Rb2SbCl6 (space group P4/mmm) / HSEsol / calculated bandgap energy 0.7 eV
SbTeI (space group Pnma) / r2SCAN+rVV10 / average volume per atom 36 Å^3/atom; vs lab value: SbTeI (C2/m): volume 34.63 Å³/atom (diffraction)
CaHf(BO3)2 (space group R-3c) / PBE / average volume per atom 12 Å^3/atom
Ba2CoTeO6 (space group I4/mmm) / r²SCAN / total magnetic moment per atom 0.0 μB/atom
rock-salt PbPo / r2SCAN+rVV10 / ΔHf -0.3 eV per atom
MnF3 (space group Fd-3m) / PBE / density 2.63 g/cm3 / formation energy ΔEcp relative to the most competing phases 23 meV atom⁻¹ / atomisation energy per atom 4.27 eV per atom / density of states at the Fermi energy 0.24 per eV per atom; vs lab value: MnF3 (C2/c): cohesive energy 4.12 eV per atom (heats of formation); MnF3 (triclinic, distorted rhombohedral, P-1): density 3.66 g/cm³ (powder, X-ray diffraction)
AuSeCl (space group P2_1/m) / HSE06+D3 / calculated bandgap energy 1.5 eV
AlSbO3 (space group R-3) / PBE / average volume per atom 17 Å^3/atom
FeSbO3 (space group R3m) / r2SCAN+U / largest local moment 3.88 Bohr magnetons / Js 0.00 T / ferromagnetic stabilization energy relative to the lowest competing magnetic order -189 meV per magnetic atom
Bi2O(SO4)2 (space group C2), no spin / PBE / density 4.92 g/cm3 / atomisation energy per atom 4.35 eV per atom
CsBF4 (space group P42/nmc) / r²SCAN / total magnetic moment per atom 0.0 μB/atom
BiOBr (space group Pnma) / PBE / total magnetic moment per atom 0.0 μB/atom